Formula; Symmetry; Case; Theory; V/N [A^3/atom]; experiment
LiZr2S3; No. 182; spin-unpolarized; DFT-r2SCAN; 17.7; -
Y4GaN5; No. 14; -; DFT-r2SCAN; 14.3; -
Sr2Y2CP2; No. 9; -; DFT-r2SCAN; 24.0; -
Ba3SbAs; No. 62; -; r²SCAN+rVV10; 43.8; -
Nb4Mn4Fe9Os3Ge4; R3; -; r²SCAN+rVV10; 13.8; -
Bi2TeSe6; Pnma; -; r²SCAN+rVV10; 28.6; -
Lu2SnO4; No. 148; -; r²SCAN+rVV10; 15.8; -
Sn2VO6; No. 62; -; r²SCAN+U+rVV10; 11.6; -
Ga3P4; Cm; -; r²SCAN+rVV10; 19.8; -
Li2AcV2O6; No. 51; -; DFT-r2SCAN; 10.9; -
YAl3N4; No. 186; -; DFT-r2SCAN; 12.1; -
Sc2S3; P21/m; -; r²SCAN+rVV10; 21.5; -
U2TiC2; C2/m; -; DFT-r2SCAN; 13.8; -
Ta(BF4)F4; No. 12; -; r²SCAN+rVV10; 14.4; -
Mg2CoO4; Fd-3m; -; DFT-r2SCAN; 10.3; -
Cu2NbO4F; P21/c; -; r²SCAN+U+rVV10; 11.7; -
Ni2MoO5; No. 9; -; r²SCAN+U; 10.8; -
In2TaO5; P2/c; -; DFT-r2SCAN; 13.4; -
Cu2Co3SnS8; R-3m; -; r²SCAN+rVV10; 16.2; -
Al2V2BO8; P21; -; DFT-HSE06; 8.9; -
AgMoPO4F2; C2; -; r²SCAN+U; 14.8; -
MgTe; Pm-3n; -; r²SCAN+rVV10; 41.4; MgTe (P63mc): volume 33.00 Å³/atom (diffraction)
BaMgSb2; No. 187; -; r²SCAN+rVV10; 34.3; -
Li5BO4; No. 61; -; DFT-r2SCAN; 7.9; -